MnP-type IrSi in Pnma; GGA-PBE; a-axis length 5.570 angstrom; unit cell dimension b 3.269 angstrom; lattice constant c 6.308 angstrom; crystal density 12.74 g/cm³; avg. NN distance rNN 2.422 angstrom; minimum distance between any two atoms 2.422 angstrom; vs measured: a = 5.558, b = 3.211, c = 6.273 Å (diffraction, on the paper's own axes), density = 13.065 g/cm³ (X-ray)
H2Al2SO3, neutral O vacancy (site 3 of 3) in a sheet, 32-atom cell; PBE+D3(BJ); computed largest gap near EF 1.965 eV; computed energy gap between occupied and unoccupied states 1.965 eV
RbBr, slab cut parallel to the (001) plane, about 10 Å thick, with potassium in place of the outermost rubidium; HSE06; valence band maximum below the vacuum level 6.88 eV
NiPS3 in C2/m, neutral Ni-on-S antisite (site 2 of 2), 30-atom cell; r2SCAN+rVV10; largest displacement magnitude among host-lattice atoms 0.508 angstrom
Ge₂Sc₂Te₅ in P3̄m1, Sc-site Sn, 1 out of 8; PET-MAD-S 1.6 (machine-learned potential) (remark: doubtful: it includes the strain energy of another functional's geometry); ΔE_sub 2.78 eV
C54 TiSi2 in Fddd, (001) surface, 8.6 Å film; GGA-PBE; workfunction 3.67 eV; vs measured: TiSi2 (Fddd): work function = 4.1 eV
MoFeCuMg in P4mm; GGA-PBEsol; a-axis length 2.641 angstrom; lattice constant c 7.959 angstrom; crystal density 7.167 g/cm³; avg. NN distance rNN 2.572 angstrom; minimum distance between any two atoms 2.504 angstrom
rhombohedral Sb, Te at a substitutional site, 1 out of 32; r²SCAN; ΔE_sub 0.38 eV
Bi2O2Te in I4/mmm, (101) surface, 3.8 Å film; GGA-PBE; computed direct band gap 1.220 eV
Zr₂N₂ClBr in R3m; SCAN; hole conductivity effective mass (directional harmonic mean) 0.991 m_e
CuGaS₂ in Pmn2₁, neutral S-site vacancy (next to 1 Cu and 3 Ga), 32-atom host supercell, chemical potentials taken from the elemental phases; r²SCAN; energy of formation 2.53 eV
YLuV₂O₈ in I4̄; MS2 (remark: doubtful: it includes the strain energy of another functional's geometry); formation energy -2.99 eV per atom
Sn₄PbGeTe₆ in C2/m; LDA; mixing enthalpy with respect to P3̄m1 Sn₂GeTe₃ and P3̄m1 Sn₂PbTe₃ 6.680 meV per atom
ordered ZnSe₀.₅Te₀.₅ in R3m, Se-site Bi, 14.3% Bi-doped; GGA-PBEsol (remark: doubtful: the moment doesn't fit the electron count, so bands are partly filled on this k-mesh); net spin magnetization integrated over the cell 0.778 μ_B; largest single-site spin moment (m_max) 0.119 μ_B
AlB2-type VB2 in P6/mmm, (11-20) surface, 4.5 Å film; GGA-PBEsol (remark: doubtful: it includes the strain energy of another functional's geometry); surface energy σ 3.67 J m⁻²
CdSnSi2O7 in C2; r²SCAN; average electron effective mass 0.38 m_e